First-principles data

We ran r2SCAN on potassium tantalum oxide (KTaO3) (space group Pm-3m) ((110) biaxial strain, ε = +0.75%) and found that its volume is 12.9 Å³ per atom. Experimentally, unstrained KTaO3 (Pm-3m) has a volume of 12.69 Å³/atom (298 K, diffraction).
We ran r²SCAN+rVV10 on KClF (space group I4/mmm) and found that its volume is 21.2 Å³ per atom.
We ran r2SCAN on ordered MgS0.8Te0.2 (space group R3m) and found that its volume is 24.6 Å³ per atom.
When Ga2PAs (space group Cm) is calculated with r2SCAN, the volume is 21.5 Å³ per atom.
When Mg2La3ScZr2O2 (space group Fmmm) is calculated with PBEsol, the volume is 21.5 Å³ per atom.
When TaPt2Se2S3Te (space group Cm) is calculated with HSE06+D3(BJ), the volume is 19.7 Å³ per atom.
When Cd2Hg4SOTe4 (space group C2) is calculated with SevenNet-0+D3(BJ) (machine-learned potential) (remark: doubtful: it relaxed to a cell whose proportions differ from the given one's by over 8%), the volume is 29.8 Å³ per atom.
When Ca2Au (space group Cmce) (uniaxially strained by +0.5% along [100]) is calculated with PET-OMat-S (machine-learned potential), the volume is 34.5 Å³ per atom.
When VHgBr4 (space group C2/m) is calculated with rVV10 (remark: not the ground state), the volume is 28.2 Å³ per atom.
When 2H-niobium disulphide is calculated with r²SCAN+D3(BJ), the volume is 19.2 Å³ per atom.
When Ba2TiSnO6 (space group Fm-3m) is calculated with r2SCAN, the volume is 13.4 Å³ per atom.
When Nb3TiC4 (space group Cmmm) is calculated with PBEsol, the volume is 10.8 Å³ per atom.
We ran PBEsol on BaPb2SrO4 (space group P4/mmm) and found that its volume is 18.0 Å³ per atom.
When HfTa (space group Fd-3m) is calculated with PBEsol, the volume is 19.2 Å³ per atom.
We ran HISS on CoNi3Cu2Sn2 (space group Fmmm) (at a pressure of 6 GPa) and found that its volume is 12.3 Å³ per atom.
We ran HSE06 on Sc3Ga (space group I4/mmm) and found that its volume is 21.5 Å³ per atom.